Calculated properties

Cu2 Pb13 Pd11 Zr13 (R3) by DFT-r2SCAN -> net magnetization 0.00 μB/atom
Hf3N4 (C2/c) by DFT-r2SCAN -> bulk modulus 204 GPa; vs observed: Hf3N4 (I-43d): bulk modulus 227 GPa (powder, compression measurements)
MnAl2B (Cmcm), (010) surface by DFT-r2SCAN -> E_surf 1.10 J/m^2
Ca4YNi8Si2 (I41/a), (100) surface by RPBE (remark: on the CaNi side of (100), nearest to Ca and Ni) -> RPBE activation energy for N₂ dissociation from the gas phase 0.09 eV
Mg5 Sn2 (Ibam) by DFT-r2SCAN -> average volume per atom 23.1 A^3/atom
Mg1 Rh2 V1 (Fm3̄m) by a learned potential, on slabs that it relaxed and DFT didn't -> ⟨γ⟩_Wulff (MLIP-relaxed slabs, not DFT-relaxed) 2.14 J/m^2, area fraction of the dominant facet family in the Wulff shape (MLIP-relaxed slabs, no DFT relaxation) 85 %, flatness of the equilibrium crystal shape from slabs relaxed with a machine-learning potential rather than DFT 1, elongation of the Wulff construction from slabs optimized with a machine learning interatomic potential but not with DFT 1, Wulff shape sphericity (MLIP-relaxed slabs, no DFT relaxation) 0.93
Ag2 Be1 Pb1 S4(110) slab (I4̄) by r²SCAN+rVV10 -> E_surf 0.55 J/m^2
Cd15 S17 Se15 Zn1 (R3) by DFT-r2SCAN -> density 5.31 g/cc, E_compound − E_competing phases 86 meV per atom, cohesion energy 2.66 eV per atom
Ge1 Pt3 Sm1(111) slab (P4mm) by RPBE -> non-dissociative CO₂ adsorption energy with the RPBE functional -0.21 eV
Ir3 Ni2 W3 (Amm2) by DFT-r2SCAN -> formation enthalpy -0.18 eV per atom
Ag1 As4 Ca2 Cd2 Mg1 (C2/m) by DFT-r2SCAN -> density 5.22 g/cc, E_compound − E_competing phases 48 meV per atom, cohesion energy 2.98 eV per atom, density of states at the Fermi energy 0.30 per eV per atom
Bi2 Mg1 O4 (P4₂/mbc) by DFT-HSE06 -> calculated E_gap 3.40 eV
As2 Se3 (C2/m), H interstitial by r²SCAN+rVV10, against HSE06's band edges -> depth of the defect's deepest level from the nearer band edge 0.32 eV, donor ionization energy ΔED from the conduction band edge 0.32 eV, defect acceptor level above the valence band edge 0.73 eV, defect formation energy of interstitial hydrogen in the +1 charge state for EF at the top of the valence band 0.76 eV
Al13 Mo5(313̄) slab (C2/m) by DFT-r2SCAN -> work function Φ 4.57 eV
BaSrWO5 (Pnma) by DFT-r2SCAN -> bulk modulus 97 GPa
Ba2 N18 Sr4 W6 Y3 (C2/m) by DFT-r2SCAN -> average volume per atom 14.4 A^3/atom